{"compound": "TiAu4 (110)", "space_group": "I4/m", "system": "9.1 Å thick film", "method": "LDA", "density of states within about 0.2 eV of the Fermi energy [states/eV per atom]": 0.738}
{"compound": "Cd2TeSe", "space_group": "P-4m2", "method": "PBEsol", "bulk modulus B0 [GPa]": 46}
{"compound": "NiCu2 (001)", "space_group": "I4/mmm", "system": "5.3 Å thick film", "method": "PBEsol", "surface energy per unit area [J/m²]": 1.8}
{"compound": "BN", "system": "Ge substituting for B in a sheet, 1 in 16", "method": "PBEsol", "total spin magnetic moment of the cell [Bohr magnetons]": 1, "maximum site-projected spin moment [Bohr magnetons]": 0.304}
{"compound": "Bi3SbTe6", "space_group": "Pm", "system": "sheet, 1 layer thick", "method": "PBEsol+D3(BJ)", "ionisation energy [eV]": 5.2}
{"compound": "BaPSe3 (010)", "space_group": "P2_1/c", "system": "16.3 Å thick film", "method": "PBE", "work function φ [eV]": 4.3}
{"compound": "hcp Ag", "space_group": "P6_3/mmc", "method": "rSCAN", "computed band gap Eg [eV]": 0.0, "experiment": "Ag (Fm-3m): band gap 0 eV (a metal, no gap)"}
{"compound": "HfO2", "system": "(100) film, with a thickness of about 8 Å", "method": "r2SCAN", "conduction band minimum below the vacuum level [eV]": 2.9}
{"compound": "In2TeS2", "space_group": "Imm2", "method": "r2SCAN+SOC", "computed band gap Eg [eV]": 0.0}
{"compound": "HfZrO4", "space_group": "P2_1/m", "system": "neutral Hf monovacancy, 24-atom simulation cell, with respect to the elemental phases", "method": "PBEsol", "E_f [eV]": 16.9}
{"compound": "TiZrSn2S8", "space_group": "C2/m", "method": "PBE", "remark": "doubtful: it includes the strain energy of another functional's geometry", "enthalpy of mixing ΔH_mix from the R-3m end members TiSn3S8 and TiZr3S8 [meV atom⁻¹]": 29.64}
{"compound": "In2TeSe", "space_group": "R3m", "system": "sheet, 1 layer", "method": "PET-MAD-S 1.6+D3(BJ) (machine-learned potential)", "cleavage energy Ecl [J/m²]": 0.3}